DFT results

- HgMgS₁₀ (C2/m): GLLB-SC electron effective mass 0.58 electron masses
- Sr₂Br₃I (P6̄m2), +2.25% biaxial strain in the (10-10) plane: DFT (PBEsol) hole mass (harmonic mean over directions) 2.530 m_e
- hafnium disilicide (P6/mmm): DFT (PBEsol) formation energy -0.24 eV per atom
- GeBiInSe₄ (I4̄m2), at 2 GPa: DFT (PBE) (remark: doubtful) density of states within about 0.2 eV of the Fermi level 0.129 states/eV per atom
- NiSrBaAsO₆ (P4/nmm): rSCAN (remark: doubtful: it includes the strain energy of another functional's geometry) energy relative to the F-43m order -12.81 meV/atom
- LiAuSe (P4/mmm): DFT (PBE) (remark: without LO-TO splitting) highest zone-center phonon 265 cm⁻¹
- MnCdTe₂ (Cm), +3.6% uniaxial strain along [010]: DFT (PBE) largest spin moment on one atom 4.034 μB
- AlGa₃In₂N₆ (Pm), +1.5% biaxial strain in the (001) plane: HSE06@PBE theoretical band gap 1.55 eV
- ZnMgSSe (Pmm2): PW91+U theoretical smallest direct gap 2.122 eV
- Pd₂SeTe (P6̄m2), -1% biaxial strain in the (0001) plane: DFT (PBE) density of states within about 0.2 eV of the Fermi level 0.543 states/eV per atom, energy relative to the unstrained cell 1.717 meV/atom, mean in-plane stress, positive in tension -1.387 GPa
- Pb4Nb2O9 (P-3m1): DFT (PBE) lattice constant a 5.884 Å, lattice constant c 8.210 Å, density 7.815 g/cm³, mean distance to the nearest neighbour 2.133 Å
- rock-salt lithium hydride, -2% uniaxial strain along [111]: DFT (PBE) volume 7.9 Å³ per atom; vs experiment: unstrained LiH (Fm-3m): volume = 8.45 Å³/atom (diffraction)